Computed values

At the PET-OMAD-S (machine-learned potential) level, TiSnS4 (Imma) shows a shear modulus (VRH average) of 26.48 GPa and a Young's modulus (Voigt–Reuss–Hill average) of 65.51 GPa.
At the PET-OMat-S (machine-learned potential) level, Mn2 Pb1 Sb1 (P-6m2, #187) ((0001) biaxial strain, ε∥ = +2%, ε⊥ = 0) shows an energy difference ΔE with respect to the unstrained lattice of 8.104 meV per atom and an average in-plane normal stress (+ tensile, − compressive) of 2.916 GPa.
At the DFT (PBEsol) level, Sr2RuSnO6 (C2/m) (+4.5% shear strain between [010] and [001]) shows a net magnetization of 0.20 Bohr magnetons per atom.
At the PW91 level, Sc2InAl2N5 (Immm) (remark: doubtful) shows a hole effective mass (harmonic mean over directions) of 0.535 m₀.
According to DFT (PBEsol), rutile HfO2 (P42/mnm) (+3% uniaxial strain along [110], other dimensions held) has an avg. NN distance rNN of 2.085 Å, a shortest Hf nearest-neighbour distance of 2.075 Å and a largest Hf–ligand distance in the first coordination shell of 2.138 Å.
At the DFT (PBE) level, Hf1 O8 Ti1 Zr2 (Amm2, #38) (at 12 GPa) shows a largest Zr–ligand distance in the first coordination shell of 2.061 Å and a relative volume change of -6.282 %.
As measured, Na3 P1 S4 (I-43m) has a = 6.978 Å (powder) and a density of 2.2 g/cm³ (cubic, approximate value). At the DFT (PBEsol) level, Na3 P1 S4 (I-43m, #217) shows a lattice constant a of 6.918 Å, a density ρ of 2.289 g cm⁻³ and an avg. NN distance rNN of 2.349 Å.
At the MEAM (force field) level, Co2 Fe5 Ni3 (P2/m, #10) (uniaxial strain ∥ [010]: -1%) shows an average volume per atom of 11.4 Å3/atom.
At the DFT-LDA level, TiSiC2 (P3m1) (+2% biaxial strain in the (0001) plane) shows a lowest optical phonon frequency at Γ (imaginary shown as negative) of 75.13 1/cm.
According to r2SCAN meta-GGA, Al2 In4 P3 Sb3 (Cm, #8) (remark: doubtful: it includes the strain energy of another functional's geometry) has a formation energy per atom of -0.30 eV atom⁻¹.
At the DFT (PBE) level, VCrH (Cm) (+1.5% biaxial strain in the (001) plane) shows a largest Cr–ligand distance in the first coordination shell of 1.749 Å and a relative change in the (001) interplanar spacing of -1.380 %.
Experimentally, AgInTe2 (I-42d) has a bulk modulus of 34.01 GPa (powder). At the DFT (PBE) level, chalcopyrite AgInTe2 shows a bulk modulus K of 37 GPa.